compound & symmetry & case & lab value & functional & remark & result \\
\hline
SbTe & P-3m1, trigonal & point defect Fe_Sb (site 2 of 3), 1/24 substitution & - & rVV10 & doubtful & energy of substitution 1.19 eV \\
Sr2FeTaO6 & P2_1/c, monoclinic & - & volume 12.57 Å³/atom (diffraction) & MACE-MPA-0 (machine-learned potential) & not the ground state & cell volume per atom 13.0 Å³ per atom \\
RuIrO4 & Cmmm, orthorhombic & point defect N_O (next to 2 Ir and 1 Ru), 1/16 substitution & - & PBEsol & - & N(E) within ~0.4 eV of EF 0.489 states/eV per atom \\
(100)-oriented Ta2Co surface & I4/mcm, tetragonal & 6.1 Å slab & - & r2SCAN & - & N(E) within ~0.2 eV of EF 1.128 states/eV per atom \\
LaAg4Zn & F-43m, cubic & point defect Sr_La, 1/4 substitution & - & PBEsol & - & length of lattice vector a 7.803 angstrom; ⟨d⟩ from the doped site to its 16 NNs 3.297 angstrom; ΔV/V (per-atom volumes) 0.443 % \\
Nb4Pt & Fmmm & neutral Nb-on-Pt antisite, 35-atom cell & - & PBEsol & - & N(E) within ~0.4 eV of EF 0.973 states/eV per atom \\
GaAl3N3P & Pm & - & - & SevenNet-l3i5 (machine-learned potential) & - & cell volume per atom 12.8 Å³ per atom \\
Li5ReO6 & C2/m, monoclinic & point defect Ni_Li (site 1 of 3), 1/20 substitution & - & PBEsol & - & total magnetization of the cell 1 Bohr magnetons; maximum local spin moment 1.388 Bohr magnetons \\
NbW6Mo & P4/mmm & - & - & PBEsol & - & N(E) within ~0.4 eV of EF 0.435 states/eV per atom \\
Zr4PdAu & P4/mmm & (110) surface, 4.7 Å film & - & PBEsol & - & E_vac − EF 3.97 eV \\
La2Sb & P4/nmm & (100) surface, 9.2 Å film & - & r2SCAN+SOC & - & N(E) within ~0.2 eV of EF 1.274 states/eV per atom \\
Ti2Ni2GeSi & Pmc2_1, orthorhombic & - & - & PBEsol & - & N(E) within ~0.4 eV of EF 0.536 states/eV per atom; Voigt–Reuss–Hill shear modulus 102.5 GPa; polycrystalline Young's modulus (Hill) 258.6 GPa; ν (Hill average) 0.262; longitudinal sound speed in the polycrystalline material 6.934 km/s; polycrystalline shear wave velocity 3.938 km/s \\
Ti5Ta3N4 & P4mm, tetragonal & point defect W_Ti (site 1 of 5), 1/20 substitution & - & PET-OMAD-S (machine-learned potential) & - & energy of substitution 0.30 eV \\
YZrSb & I4/mmm & neutral Zr vacancy, 30-atom cell & - & r2SCAN+SOC & - & N(E) within ~0.4 eV of EF 0.908 states/eV per atom \\
TaIr & Pmma, orthorhombic & - & - & optB88-vdW & - & N(E) within ~0.4 eV of EF 0.781 states/eV per atom \\
Hf3S2SeTe3 & - & neutral S vacancy in a sheet, 36-atom cell, from the pure elements & - & LDA & doubtful: it includes the strain energy of another functional's geometry & ΔEf 3.84 eV \\
SrYGa & P4/nmm, tetragonal & neutral point defect Y_Sr, 24-site supercell & - & PBEsol & - & N(E) within ~0.4 eV of EF 0.731 states/eV per atom \\
(10-11)-oriented LaAl2C2 surface & P-3m1, trigonal & 8.2 Å slab & - & r2SCAN & - & average nearest-neighbor distance 2.172 angstrom; slab thickness between the outermost nuclei 6.554 angstrom; minimum distance between any two atoms 1.990 angstrom \\
Cd5Zn5S8Se2 & Cm, monoclinic & neutral point defect V_Zn (site 2 of 5), 40-site supercell & - & B1WC & doubtful: the moment doesn't fit the electron count, so bands are partly filled on this k-mesh & calculated energy separation between the highest filled and lowest empty states 0.000 eV; total magnetization of the cell 0.994 Bohr magnetons; maximum local spin moment 0.253 Bohr magnetons \\
(010)-oriented Fr4RbBr5 surface & Immm, orthorhombic & 10.9 Å slab & - & PBEsol & - & VBM depth below vacuum 5.62 eV \\
Pb2Sn2S2TeSe & C2/m & - & - & PBEsol & - & formation energy per atom -0.43 eV atom⁻¹ \\
CdHg2Zn3Te6 & Pm & neutral Cd-on-Te antisite (site 1 of 6), 24-atom cell, from the pure elements & - & HSE06 & doubtful: it includes the strain energy of another functional's geometry & ΔEf 2.49 eV \\
MgW2O6 & Pmn2_1, orthorhombic & point defect Sr_Mg, 1/4 substitution & - & r2SCAN & - & N(E) within ~0.4 eV of EF 0.277 states/eV per atom \\
Sn4O3Se3Te2 & Pm, monoclinic & - & - & rev-vdW-DF2 & - & cell volume per atom 24.0 Å³ per atom \\